{"compound": "ordered Ge1.5Si1.5N4", "space_group": "#174", "method": "PBE", "formation energy from the elements [eV atom⁻¹]": -0.52}
{"compound": "ordered In0.25Al0.75P (11-20) surface", "space_group": "#156", "system": "5.9 Å thick layer", "method": "PET-OMAD-S (machine-learned potential)", "specific surface energy [J/m^2]": 0.86}
{"compound": "ThBi2", "space_group": "P4/nmm", "system": "(100) surface, 6.8 Å film", "method": "PBEsol", "vacuum work function [eV]": 3.93}
{"compound": "vacancy-ordered double perovskite Rb2PtI6", "method": "BLYP", "longitudinal wave speed c_L in a polycrystal [km s⁻¹]": 2.047, "transverse elastic wave velocity in the polycrystal [km s⁻¹]": 1.035, "θ_D from the mean sound velocity [K]": 98.07}
{"compound": "cinnabar CdTe (10-10) surface", "system": "9.1 Å thick layer", "method": "PBE+D3(BJ)", "E_vac − E_CBM [eV]": 4.33, "measured": "CdTe (F-43m): electron affinity = 4.28 eV"}
{"compound": "half-Heusler ScAuSn (110) surface", "system": "6.8 Å thick layer", "method": "PBE", "remark": "doubtful: it includes the strain energy of another functional's geometry", "specific surface energy [J/m^2]": 1.23}
{"compound": "BaTiO3", "space_group": "#35", "system": "substitutional vanadium impurity at the Ti site, +3% (110) epitaxial strain, dopant fraction 1/6", "method": "PBE", "a [Å]": 5.567, "lattice constant b [Å]": 5.821, "lattice constant c [Å]": 4.354, "average distance from the dopant site to its nearest neighbor [Å]": 1.705, "relative change in volume per atom [%]": -0.171}
{"compound": "La3Pd3As4", "space_group": "#220", "method": "r2SCAN", "N(E) within ~0.4 eV of E_F [states/eV per atom]": 0.755}